First-principles data

compound & space group & case & functional & remark & result & observed \\
\hline
PbSi$_5$N$_8$ & R-3m & $\mathrm{O_{N}}$ defect (next to 1 Pb and 3 Si), site fraction 1/16 & PBEsol & - & mean dopant-site bond length (CN = 4) 2.153 Å; volumetric strain based on volume per atom 13.69 % & - \\
InGa$_2$PAs$_2$(100) surface & I-4m2 & 8.1 Å thick film & PBE & doubtful: it includes the strain energy of another functional's geometry & surface energy 0.52 J/m2 & - \\
Mg2CdZnO4 & P3m1 & neutral Cd vacancy, 32-atom cell & PBE+D3(BJ) & - & theoretical max. energy gap near E$_F$ 1.291 eV; theoretical occupied-unoccupied gap 0.000 eV & - \\
In3GaO6 & R3 & neutral Ga vacancy, 40-atom cell, from the pure elements & WC & doubtful: it includes the strain energy of another functional's geometry & defect formation energy 9.68 eV & - \\
FeBr$_2$ (iron(II) bromide) & - & 2D slab & HSEsol & - & highest spin magnetic moment among all atomic sites 3.617 μ_B & - \\
Ru-Ni-Al compound RuNiAl$_2$ & P4/mmm & (110) slab, 4.2 Å thick film & PET-OMat-S (machine-learned potential) & - & surface energy 1.96 J/m2 & - \\
Hf2Sn2S3Se5 & Cm & - & PET-OMat-S+D3(BJ) (machine-learned potential) & - & mean atomic volume 24.1 Å³/atom & - \\
cadmium manganese sulfide (CdMnS$_2$) & R3m & - & PBEsol & - & lattice parameter a 4.027 Å; c-axis lattice parameter 19.55 Å & - \\
2H-aluminum nitride & - & $\mathrm{Pb_{Al}}$ defect, doped with 6.25% lead and biaxially strained by +1% in the (0001) plane & PBEsol & - & net magnetic moment of the simulation cell (spin only) 0.969 μ_B; highest spin magnetic moment among all atomic sites 0.165 μ_B & - \\
ordered Mg$_{0.25}$Zn$_{0.25}$Cd$_{0.5}$O & Pm & - & r2SCAN & - & formation energy per atom -1.73 eV atom⁻¹ & - \\
MoGeSi(110) surface & I4mm & 9.2 Å thick film & PBEsol & - & electronic density of states near the Fermi level (within about 0.2 eV) 0.550 states/eV per atom & - \\
Mg$_2$Pb (magnesium plumbide) & Fm-3m & - & PBE & - & lattice parameter a 6.915 Å; D$_{calc}$ 5.138 g/cc; average nearest-neighbour interatomic distance 2.994 Å; minimum interatomic distance 2.994 Å & a = 6.836 Å (diffraction), density 5.1 g/cm³ (antifluorite) \\
TaSiAs & P4/nmm & - & PBE & - & formation energy per atom -0.51 eV atom⁻¹ & - \\
MgGeO$_3$ (magnesium metagermanate) & C2/m & (100) slab, 10.7 Å thick film & PBEsol & - & IP 6.61 eV & - \\
C15 Al$_2$Ca & Fd-3m & $\mathrm{Al_{Ca}}^{×}$ defect, 24-atom host supercell, Al-rich regime & WC & - & defect formation energy 0.62 eV & - \\
ordered SnS$_{0.5}$Se$_{0.5}$ & P2$_1$/m & - & rev-vdW-DF2 & - & lattice parameter a 4.407 Å; lattice parameter b 4.120 Å; c-axis lattice parameter 11.48 Å; D$_{calc}$ 5.551 g/cc; average nearest-neighbour interatomic distance 2.704 Å; β (conventional cell) 90.01 degrees & - \\
SnGeSi2O8 & Pm & F substituting for O (site 4 of 8), 6.25% F & r2SCAN & - & lattice parameter a 4.399 Å; lattice parameter b 2.896 Å; c-axis lattice parameter 9.029 Å; mean dopant-site bond length (CN = 3) 2.035 Å; volumetric strain based on volume per atom 4.077 % & - \\
ZrGeO4 & I41/a & (001) surface, 7.9 Å film & PBEsol & - & electron affinity χ 3.62 eV & - \\
ordered Mg$_3$Sb$_{0.5}$P$_{0.5}$As & Fmm2 & - & r2SCAN+D3(BJ) & doubtful: it includes the strain energy of another functional's geometry & formation energy per atom -0.65 eV atom⁻¹ & - \\
AuAg$_2$Ca$_3$PSb$_2$ & Pm & - & PBEsol & - & Ca$_3$Ag$_3$PSb$_2$–Ca$_3$Au$_3$PSb$_2$ mixing energy (P-6 endmembers as reference) 0.249 meV/atom & - \\
Mo-Ni compound MoNi & - & (110)-oriented slab, t$_{film}$ ≈ 11 Å, surface ∥ parent {100}_cubic & r2SCAN & - & electronic density of states near the Fermi level (within about 0.2 eV) 0.933 states/eV per atom & - \\
ferroelectric lithium niobate & R3c & $\mathrm{V_{Nb}}^{×}$ defect, 40-atom simulation cell & PBEsol & - & average outward displacement of the defect's nearest neighbors 0.311 Å; maximum host-atom displacement 0.639 Å & - \\
ordered GeS$_{0.2}$Se$_{0.4}$Te$_{0.4}$(010) surface & Cm & 6.0 Å thick film & optB88-vdW & doubtful: the cell's symmetry or starting geometry may have kept it from a lower structure & electron affinity χ 4.43 eV & - \\
lead silicide (PbSi$_{11}$) & P3m1 & $\mathrm{As_{Si}}$ defect (site 5 of 11), site fraction 1/44 & PBEsol & - & substitution energy 0.41 eV & - \\